Calculated properties

Calculations on LiPtAl2 in Fm-3m with PET-OMAD-S (machine-learned potential) (remark: without LO-TO splitting) yield a highest zone-center phonon frequency of 418 cm⁻¹.

With HSE, we obtain for SrMgZn2Ga2 in P-3m1 (remark: without LO-TO splitting) a highest zone-center phonon frequency of 201 cm⁻¹.

Calculations on Ba3SrC8 in C2 (+5.4% shear strain between [100] and [010]) with r²SCAN (remark: without LO-TO splitting) yield a highest zone-center phonon frequency of 1911 cm⁻¹.

With r²SCAN, we obtain for Sc2InN3 in Immm (remark: without LO-TO splitting) a highest zone-center phonon frequency of 559 cm⁻¹.

Calculations on PtCuGa in P63/mmc with GGA-PBEsol (remark: without LO-TO splitting) yield a highest zone-center phonon frequency of 245 cm⁻¹.

Calculations on CsNa2BiBr6 in R3 (-2.4% biaxial strain in the (0001) plane) with GGA-PBEsol (remark: without LO-TO splitting) yield a highest zone-center phonon frequency of 176 cm⁻¹.

Calculations on Li2YAlSeS3 in Pm (lattice fixed to that of Li2YScSeS3) with r²SCAN (remark: without LO-TO splitting) yield a highest zone-center phonon frequency of 361 cm⁻¹.

With vdW-DF3-opt1, we obtain for Ti2N2O in I4/mmm (remark: without LO-TO splitting) a highest zone-center phonon frequency of 774 cm⁻¹.

With rVV10, we obtain for YIn2SbTe6 in Pm (lattice fixed to that of BiIn2SbTe6) (remark: without LO-TO splitting) a highest zone-center phonon frequency of 165 cm⁻¹.

Calculations on InGa3PSb2As in Pmm2 with r²SCAN (remark: without LO-TO splitting) yield a highest zone-center phonon frequency of 310 cm⁻¹.

With rVV10, we obtain for LaH2I in R-3m (strained +3% in shear between [11-20] and [1-100]) (remark: without LO-TO splitting) a highest zone-center phonon frequency of 1044 cm⁻¹.

Calculations on PdGe in P213 with HSE12s (remark: without LO-TO splitting) yield a highest zone-center phonon frequency of 173 cm⁻¹.

Calculations on InP with LDA+SOC (remark: without LO-TO splitting) yield a highest zone-center phonon frequency of 304 cm⁻¹. In experiments on it, the highest zone-centre phonon is 306.9 cm⁻¹ (zinc blende (B3), confocal micro-Raman).

With GGA-PBEsol, we obtain for VMoSi3Ge in Cm (biaxially strained by +4.5% in the (100) plane) (remark: without LO-TO splitting) a highest zone-center phonon frequency of 398 cm⁻¹.

With GFN1-xTB (tight binding), we obtain for Ti2N in P-3m1 (remark: without LO-TO splitting) a highest zone-center phonon frequency of 365 cm⁻¹.

With WC, we obtain for OsGa in Pm-3m (on the lattice of FeGa) (remark: without LO-TO splitting) a highest zone-center phonon frequency of 293 cm⁻¹.

Calculations on CSi9 in Imm2 with GGA-PBEsol (remark: without LO-TO splitting) yield a highest zone-center phonon frequency of 728 cm⁻¹.

With PET-OMat-S (machine-learned potential), we obtain for TaTe4 in P4/mcc (remark: without LO-TO splitting) a highest zone-center phonon frequency of 177 cm⁻¹.

Calculations on Na2PdC2 in P-3m1 with GGA-PBEsol (remark: without LO-TO splitting) yield a highest zone-center phonon frequency of 1845 cm⁻¹. As measured, it has a highest zone-centre phonon of 1862 cm⁻¹ (powder, Raman).

Calculations on Li2TlI3 in P-4m2 (at 2 gigapascals) with GGA-PBEsol (remark: without LO-TO splitting) yield a highest zone-center phonon frequency of 402 cm⁻¹.

Calculations on Ga4TeSeS2 in Cm (biaxially strained by -1% in the (100) plane) with PET-OMAD-S+D3(BJ) (machine-learned potential) (remark: without LO-TO splitting) yield a highest zone-center phonon frequency of 344 cm⁻¹.

With rVV10, we obtain for HfSn3SSe7 in P3m1 (+2.4% biaxial strain in the (0001) plane, other dimensions held) (remark: without LO-TO splitting) a highest zone-center phonon frequency of 270 cm⁻¹.

With GGA-PBEsol, we obtain for SrAs2Sc2O7 in R32 (remark: without LO-TO splitting) a highest zone-center phonon frequency of 832 cm⁻¹.

With r²SCAN, we obtain for WNb2Rh3 in P4/mmm (remark: without LO-TO splitting) a highest zone-center phonon frequency of 220 cm⁻¹.